When NaO (space group P4_2/mnm) is calculated with DFT (PBEsol), the volume is 15.1 Å³/atom. As measured, NaO (P-62m) has a volume of 12.48 Å³/atom (diffraction).

When TiWN (space group I4_1md) is calculated with DFT (LDA), the density of states within about 0.2 eV of the Fermi level is 0.543 states/eV per atom.

We ran optB88-vdW on the (101) facet of BaRuP (space group P4/nmm) (3.7-Å-thick slab) and found that its computed band gap is 0.00 eV.

We ran MACE-MPA-0 (machine-learned potential) on the (010) facet of Mn2ZrWO8 (space group Cmmm) (10.5-Å-thick slab) (remark: not the ground state) and found that its surface energy is 0.17 J/m2.

When aluminum-site germanium (Ge_Al) in SrTiPt2Al (space group I-4m2) (1 out of 5) is calculated with PET-MAD-S 1.6 (machine-learned potential), the substitution energy is 0.37 eV.

When carbon-site silicon (Si_C) in Ti3AuC (space group Cmcm) (1 out of 6) is calculated with MS-PBEl, the density of states within about 0.4 eV of the Fermi level is 0.738 states/eV per atom.

When CdHg3S2Te2 (space group R3m) is calculated with MACE-MPA-0+D3(BJ) (machine-learned potential), the lowest optical phonon at the zone centre (negative if imaginary) is 16.12 cm⁻¹.

We ran DFT (r2SCAN) on calcium-site strontium (Sr_Ca) in Ca2Pd3Bi (space group R-3m) (Sr doping level: 25%) and found that its density of states within about 0.4 eV of the Fermi level is 0.430 states/eV per atom.

We ran BEEF-vdW on Y substituting for Ca in CaC2N2S2 (space group C2/c) (25% Y) and found that its computed widest gap near the Fermi level is 2.917 eV and its computed gap between filled and empty levels is 0.000 eV.

We ran hybrid DFT (HSE06) on the (001) facet of BaSiO3 (space group P2_12_12_1) (6.2-Å-thick slab) and found that its electron affinity is 0.84 eV.

When the (11-20) facet of La2BiS (space group R-3m) (10.9-Å-thick slab) is calculated with DFT (r2SCAN), the mean distance to the nearest neighbour is 2.981 Å, the distance between the film's outermost nuclei is 9.431 Å and the shortest distance between two atoms is 2.867 Å.

We ran MACE-MPA-0+D3(BJ) (machine-learned potential) on AlIn2Ga5As7Sb (space group Pm) and found that its longitudinal speed of sound in a polycrystal is 4.317 km/s, its transverse speed of sound in a polycrystal is 2.231 km/s and its elastic Debye temperature is 254.6 K.